{"compound": "GaAlAsSb", "space_group": "R3m", "system": "+2% biaxial strain in the (10-10) plane", "method": "PBE", "lowest optical phonon frequency at Γ (imaginary shown as negative) [cm⁻¹]": 49.78}
{"compound": "HfTiSi4", "space_group": "Amm2", "method": "PBE+SOC", "mean density of states in a window of roughly ±0.2 eV centred on EF [states/eV per atom]": 0.237}
{"compound": "Fe2Co3Ni3", "space_group": "P4mm", "method": "EAM (force field)", "shear modulus (VRH average) [GPa]": 60.44, "E_Hill [GPa]": 161.1, "c11 [GPa]": 193.8, "c12 [GPa]": 143.9, "c13 [GPa]": 143.5, "c33 [GPa]": 193.1}
{"compound": "Co5Pd", "space_group": "R32", "system": "-3% uniaxial strain along [1-100]", "method": "SCAN", "mean density of states in a window of roughly ±0.2 eV centred on EF [states/eV per atom]": 0.708, "electron spin polarization in an energy window around EF [%]": -66.04, "max. atomic spin moment ms [Bohr magnetons]": 1.895}
{"compound": "CoPd", "space_group": "P3m1", "system": "-1% biaxial strain in the (11-20) plane", "method": "PBE", "volume [A^3/atom]": 13.2}
{"compound": "SnGe2SiO8", "space_group": "Pmmm", "system": "+1.5% biaxial strain in the (001) plane, other dimensions held", "method": "PBE", "average nearest-neighbour interatomic distance [Å]": 1.915, "shortest center-to-vertex distance in the O coordination polyhedron [Å]": 1.867, "d_max from O to its first coordination shell [Å]": 2.016}
{"compound": "PtZr", "space_group": "Pm-3m", "method": "PBE", "mean density of states in a window of roughly ±0.2 eV centred on EF [states/eV per atom]": 1.012, "⟨vF⟩ [10⁵ m/s]": 5.538}
{"compound": "AgLi3H8N4", "space_group": "I-4", "system": "-1.5% biaxial strain in the (001) plane", "method": "PBEsol", "remark": "doubtful", "direction-averaged hole mass mh (harmonic mean) [m_0]": 2.485}
{"compound": "MgZnSi2O6", "space_group": "R3", "method": "SevenNet-l3i5 (machine-learned potential)", "bulk elastic modulus [GPa]": 186}
{"compound": "Al3B5Si", "space_group": "Amm2", "method": "r²SCAN+D3(BJ)", "remark": "doubtful: it includes the strain energy of another functional's geometry", "ΔHf [eV per atom]": 0.19}
{"compound": "cubic SZO", "space_group": "Pm-3m", "method": "MACE-MPA-0+D3(BJ) (machine-learned potential)", "volume [A^3/atom]": 14.5, "experiment": "SrZrO3 (Pnma): volume 13.79 Å³/atom (diffraction)"}
{"compound": "monoclinic lithium carbonate", "system": "-1.5% biaxial strain in the (100) plane", "method": "GLLB-SC", "remark": "doubtful", "direction-averaged hole mass mh (harmonic mean) [m_0]": 6.455}